Q: What does DFT (r2SCAN) give for BaRuAsO6 [P312] (remark: not the ground state; without LO-TO splitting)?
A: The highest zone-center phonon is 711 cm-1.

Q: What does MACE-MPA-0 (machine-learned potential) give for AgPdLaCa [#216] (remark: without LO-TO splitting)?
A: The highest zone-center phonon is 149 cm-1.

Task: estimate the DFT (PBEsol) result for Sc3YC2S2 [#156] (remark: without LO-TO splitting).
Answer: highest zone-center phonon 584 cm-1

Task: estimate the MACE-MPA-0 (machine-learned potential) result for AlNi4Sc [#65] (remark: without LO-TO splitting).
Answer: highest zone-center phonon 416 cm-1

Task: estimate the DFT (r2SCAN) result for ilmenite-type zinc metasilicate (-0.75% uniaxial strain along [1-100]) (remark: without LO-TO splitting).
Answer: highest zone-center phonon 799 cm-1

Q: What does hybrid DFT (HSE06) give for GeTe3 [#123] (remark: without LO-TO splitting)?
A: The highest zone-center phonon is 163 cm-1.

As measured, Cu3N (cubic anti-ReO3, Pm-3m) has a highest zone-centre phonon of 629.1 cm⁻¹ (film, FTIR reflectivity and transmissivity).
Task: estimate the PBEsol+U result for cubic copper(I) nitride (remark: without LO-TO splitting).
Answer: highest zone-center phonon 678 cm-1

Q: What does r2SCAN+D3(BJ)-ATM give for HfAl2ZnO6 [#146] (remark: without LO-TO splitting)?
A: The highest zone-center phonon is 723 cm-1.

Task: estimate the DFT (r2SCAN) result for AlBNP [Pmc21] (remark: without LO-TO splitting).
Answer: highest zone-center phonon 883 cm-1

Experimentally, VO2 (low-temperature phase, P21/c) has a highest zone-centre phonon of 710 cm⁻¹ (infrared-active, E perpendicular to a_m, infrared spectroscopy).
Task: estimate the MACE-MPA-0 (machine-learned potential) result for paramontroseite vanadium dioxide [#62] (remark: doubtful: it relaxed to a cell whose proportions differ from the given one's by over 8%; without LO-TO splitting).
Answer: highest zone-center phonon 696 cm-1

Q: What does DFT (r2SCAN) give for BiScO4 [#13] (remark: without LO-TO splitting)?
A: The highest zone-center phonon is 674 cm-1.

Q: What does hybrid DFT (HSE06) give for La2OCl [R-3m] (remark: without LO-TO splitting)?
A: The highest zone-center phonon is 329 cm-1.

Q: What does DFT (PBEsol) give for Nb4Ta [#166] (on the lattice of TaMo4) (remark: without LO-TO splitting)?
A: The highest zone-center phonon is 238 cm-1.

Task: estimate the DFT-LDA result for TiZrBa2N4 [#99] (remark: without LO-TO splitting).
Answer: highest zone-center phonon 781 cm-1

Q: What does SevenNet-0 (machine-learned potential) give for HfTaMo2 [Fm-3m] (remark: without LO-TO splitting)?
A: The highest zone-center phonon is 116 cm-1.

Task: estimate the DFT (PBEsol) result for RbNaCdTe2 [I-4m2] (remark: without LO-TO splitting).
Answer: highest zone-center phonon 206 cm-1